Simulation summary

According to HSE06, cubic Na6Ni3Si46 (sodium nickel silicide) (space group No. 200) has a formation energy from the elements of 0.00 eV atom⁻¹.
Experiment gives CaV2O4 (Pnma) a volume of 10.54 Å³/atom (diffraction). According to r2SCAN+U, triclinic CaV2O4 (calcium vanadium oxide) (space group No. 2) has a volume of 12.1 A^3/atom.
According to strained cells' levels (r2SCAN, without spin-orbit coupling), Hg2SiTe4 (space group I-4) (temperature: 600, bands: hse06, carriers: electrons, doping: 19) has an electron DP constant of 3.6 eV.
At the r2SCAN level, rhombohedral Fe-Co-Ni compound Fe3Co3Ni2 (space group No. 166) shows a modulus of elasticity in shear of 87 GPa and a Young's modulus of elasticity of 228 GPa.
At the G0W0 from r2SCAN level, orthorhombic Rh-Pt compound Rh2Pt (space group No. 71) shows a hot-electron lifetime at 2 eV (G0W0) of 3.7 fs, an electron IMFP at 2 eV (G0W0) of 4.8 nm, an electron IMFP at 5 eV (G0W0) of 2.5 nm, a G0W0 hole lifetime at 2 eV of 2.6 fs and a hole λ_inel (2 eV, G₀W₀) of 1.3 nm.
According to r2SCAN, monoclinic Y-Zr-Ru compound Y2Zr3Ru2 (space group No. 15) has a magnetic moment per atom of 0.00 μB per atom.
At the r2SCAN level, tetragonal CuAuGaAlTe4 (space group No. 82) shows a volume of 28.6 A^3/atom.
According to r2SCAN+rVV10, monoclinic MgGa(BO3)(CO3) (space group No. 13) has a magnetic moment per atom of 0.00 μB per atom.
According to Boltzmann equation in r2SCAN+rVV10, cubic Ba2AuP (barium gold phosphide) (space group No. 225) (temperature: 300) has a directionally averaged lattice thermal conductivity κL at 300 K from the r2SCAN phonon BTE of 1.27 W/m·K, a lattice thermal conductivity along the least conductive direction at 300 K (BTE, r2SCAN) of 1.27 W/m·K, a ratio of largest to smallest principal lattice thermal conductivity at 300 K from the phonon Boltzmann equation at the r²SCAN level of 1.00, a mean relative phonon linewidth at 300 K (BTE, r2SCAN) of 3.52 % and an off-diagonal fraction κOD/κL at 300 K (BTE, r2SCAN) of 7.85 %.
According to r2SCAN, orthorhombic YScSe3 (yttrium scandium selenide) (space group No. 62) (temperature: 300) has a c-axis lattice thermal conductivity at 300 K from the Boltzmann transport equation with r2SCAN of 1.55 W/m·K.
At the r2SCAN with the gap of HSE06, with independent particles level, half-Heusler HfNiSn (space group F-43m) shows an extinction coefficient k of the film at 365 nm of 2.87 and a n_film(365 nm) of 4.36.
At the r2SCAN+rVV10 level, 2H delafossite AuAlO2 shows a formation energy from the elements of -2.12 eV atom⁻¹.
According to r2SCAN, the (101) face of tetragonal Ta-Tc compound Ta3Tc (space group No. 123) has a WF of 4.10 eV.
At the r2SCAN+rVV10 level, the (11-20) face of hexagonal ordered Ga0.5Al0.5SiAs (space group No. 186) shows an IP of 5.21 eV.
At the r2SCAN level, rhombohedral ScWMoB6 (scandium tungsten molybdenum boride) (space group No. 160) shows a volume of 9.3 A^3/atom.
According to r2SCAN+rVV10, monoclinic CrMoSe4 (chromium molybdenum selenide) (space group No. 6) has a bulk modulus B of 43 GPa.
According to r2SCAN+rVV10, tetragonal LaMnTe4 (lanthanum manganese telluride) (space group No. 129) has a formation energy from the elements of -1.01 eV atom⁻¹.
According to r2SCAN, monoclinic BaCaTaN3 (barium calcium tantalum nitride) (space group No. 4) has a magnetic moment per atom of 0.00 μB per atom.
At the Boltzmann equation in PET-OMAD, on a structure that the potential relaxed and DFT didn't level, orthorhombic AlVO4 (aluminum vanadium oxide) (space group No. 63) (temperature: 300) shows a MLIP-BTE ⟨κ_lat⟩ at 300 K of 21.73 W/m·K, a lattice contribution to the thermal conductivity at 300 K, maximum over all directions (Boltzmann transport, machine-learnt potential) of 23.89 W/m·K, a lattice thermal conductivity along the least conductive direction at 300 K (BTE, machine-learned potential) of 19.66 W/m·K, a max-to-min anisotropy ratio of the phonon thermal conductivity at 300 K from BTE calculations with a machine-learned force field of 1.22, a mean phonon thermal conductivity κph at 300 K for isotopically pure material (Boltzmann transport, machine-learned force field) of 21.76 W/m·K and a MLIP-BTE average phonon linewidth normalized by frequency at 300 K of 0.97 %.
At the r2SCAN+rVV10 level, cubic (NO)(AsF6) (space group No. 205) shows a calculated minimum direct band gap of 3.14 eV.
According to r2SCAN, tetragonal Cu4SiAsSe4 (space group No. 82) has a density of 5.50 g/cm^3, a decomposition energy ΔEd (compound minus competing phases) of 87 meV atom⁻¹, a cohesion energy of 3.53 eV atom⁻¹ and a density of states at the Fermi level of 0.59 per eV per atom.
At the r2SCAN level, monoclinic Ti3SnO7 (titanium tin oxide) (space group No. 11) shows a calculated minimum direct band gap of 1.88 eV.
At the r2SCAN level, orthorhombic BeAl2SiO6 (space group No. 62) (temperature: 600) shows a maximum directional lattice thermal conductivity at 600 K from the Boltzmann transport equation with r2SCAN of 9.76 W/m·K, an average lattice thermal conductivity κL at 600 K without isotope scattering (Boltzmann transport equation, r2SCAN) of 8.46 W/m·K, a proportion of heat-carrying phonon scattering due to four-phonon interactions in an r2SCAN BTE calculation at 600 K of 7.0 %, a phonon MFP at 50% of cumulative κL at 600 K from the Boltzmann transport equation with r2SCAN of 12.8 nm, a κ_lat along the a axis at 600 K from the phonon Boltzmann equation in r2SCAN of 9.76 W/m·K and a b-axis κl at T = 600 K obtained by solving the BTE with the r²SCAN functional of 7.98 W/m·K.
According to r2SCAN, monoclinic Sr3WO6 (strontium tungsten oxide) (space group No. 14) has a bulk modulus B of 117 GPa.
In experiments on LaC2 (I4/mmm), the bulk modulus is 76.3 GPa (tetragonal CaC2-type, 300 K, synchrotron powder XRD in diamond anvil cell). At the r2SCAN level, tetragonal LaC2 (space group I4/mmm) shows a bulk modulus B of 97 GPa.
Measurements on Si3N4 (P31c) find a thermal conductivity of 59 W/(m K) (300 K). According to Boltzmann equation in PBEsol, alpha-Si3N4 (space group P31c) (temperature: 300) has a mean κL at 300 K (BTE, PBEsol) of 115.34 W/m·K, a PBEsol Boltzmann-transport lattice thermal conductivity κl along the lowest-κ direction at 300 K of 102.75 W/m·K, a max/min anisotropy ratio of κ_lat at 300 K from Boltzmann transport calculations using the PBEsol functional of 1.37, an average phonon linewidth-to-frequency ratio at 300 K from the Boltzmann transport equation with PBEsol of 0.22 % and an interband tunnelling share of κ_lat at 300 K (Boltzmann equation, PBEsol functional) of 0.44 %.
At the r2SCAN level, the (102) face of tetragonal HgGaAlGeAs4 (space group No. 113) shows a surface energy per unit area of 0.63 J/m2.
At the the Boltzmann equation for a metal (r2SCAN, scaled by Ziman's formula, with PBEsol's spin-orbit correction) level, cubic Ir2P (iridium phosphide) (space group No. 225) (spin-orbit: if heavy) shows a ρph(77 K) from Ziman's formula (r2SCAN, with any SOC correction) of 0.86 μΩ·cm.
According to r2SCAN+D4, tetragonal Pt3Te (platinum telluride) (space group No. 139) has a density of 15.31 g/cm^3, a decomposition energy ΔEd (compound minus competing phases) of 76 meV atom⁻¹ and a density of states at the Fermi level of 0.80 per eV per atom.
At the MPB, on r2SCAN with the gap of HSE06 level, orthorhombic BaPbTi2O6 (barium lead titanium oxide) (space group No. 38) shows a minimum center-to-center spacing of two waveguides at a wavelength of 532 nm of 642 nm.
According to r2SCAN, rhombohedral ZrV(BO3)2 (space group No. 148) has a modulus of elasticity in shear of 75 GPa and a Young's modulus of elasticity of 195 GPa.
According to r2SCAN, the (101) face of tetragonal HfTa2TeO10 (space group No. 119) (remark: may be polar) has a surface energy per unit area of 1.20 J/m2.